DFT results

At the rVV10 level, W3MoS4Te4 (Cm) shows a bulk modulus B<sub>0</sub> of 43 GPa.
According to DFT-r2SCAN, a (110)-oriented HfNH surface (F-43m) (slab thickness = 5.2 Å) has a CBM depth below vacuum of 3.18 eV.
At the DFT (LDA) level, a neutral Au<sub>Al</sub> center in YAuAgAl (F-43m) (pure-element reservoirs, 32-atom supercell) (remark: doubtful: it includes the strain energy of another functional's geometry) shows an E<sub>form</sub> of 0.17 eV.
According to DFT-PBEsol, a (101)-oriented Co<sub>8</sub>Al surface (I4/mmm) (slab thickness = 9.4 Å) has a density of electronic states g(E) within roughly 0.2 eV on either side of the Fermi level of 1.033 states/eV per atom, a spin polarization ratio near the Fermi energy of -57.88 % and a highest spin moment of any atom of 1.772 μB.
At the DFT-PBEsol level, a neutral V<sub>Mg</sub> center in MgZn<sub>2</sub>O<sub>3</sub> (I-4m2) (supercell of 30 atoms) shows a M<sub>tot</sub> per cell of 1.999 μB and a highest spin moment of any atom of 0.223 μB.
At the HSEsol level, NbTi<sub>5</sub>Si<sub>6</sub> (Immm) shows a density of electronic states g(E) within roughly 0.4 eV on either side of the Fermi level of 0.419 states/eV per atom.
According to N12, PdPtGe (P6<sub>3</sub>mc) has a density of electronic states g(E) within roughly 0.4 eV on either side of the Fermi level of 0.338 states/eV per atom.
According to DFT-r2SCAN, a (100)-oriented tin monosulfide surface (I4/m) (slab thickness = 5.5 Å) has an ionization energy of 5.08 eV. When SnS (Pnma) is measured, the ionisation energy is 4.71 eV (single crystal, (100) face, XPS valence band edge and secondary electron cutoff).